Calculated properties

## (11-20)-oriented UV2O6 surface (No. 162), 9.9 Å slab
r²SCAN results
largest spin moment on one atom: 1.236 μB

## CuSO4, 2D sheet
PBEsol+SOC results
largest spin moment on one atom: 0.576 μB
largest orbital moment on one atom, in size: 0.056 μB

## H6Cu3NiO6Cl2 (R-3m), neutral Ar interstitial, 36-atom cell
HSE06 results
remark: doubtful
largest spin moment on one atom: 1.713 μB

## BaTb2PdO5 (P4/mbm), (101) surface, 4.3 Å film
GGA-PBEsol results
largest spin moment on one atom: 6.009 μB

## Na3PuO4 (No. 69)
PBEsol+SOC results
remark: doubtful: the moment doesn't fit the electron count, so bands are partly filled on this k-mesh
largest spin moment on one atom: 2.822 μB
largest orbital moment on one atom, in size: 1.679 μB

## Ge2Si (No. 157), Mn replacing Si, on 1 of 12 sublattice sites
GGA-PBEsol results
largest spin moment on one atom: 2.972 μB

## (010)-oriented TlMnCl3 surface (No. 62), 7.5 Å slab
HSE06 results
largest spin moment on one atom: 4.564 μB

## MnPd2Ga, (100)-oriented film, thickness ≈ 8 Å, indexed as {110} in the underlying tetragonal cell
HSE06 results
largest spin moment on one atom: 4.593 μB

## CeAgGe (No. 186)
r²SCAN results
largest spin moment on one atom: 0.995 μB
lab value: ordered moment = 1.6 μB (for Ce, neutron powder diffraction)

## SrCuO6I (P312), (11-20) surface, 5.1 Å film
r2SCAN+D4 results
largest spin moment on one atom: 0.000 μB

## La3MnAlS7 (P63)
r2SCAN+rVV10 results
remark: not the ground state
largest spin moment on one atom: 4.299 μB

## Tl2VCl3F3 (No. 42)
optB86b-vdW+U results
largest spin moment on one atom: 1.000 μB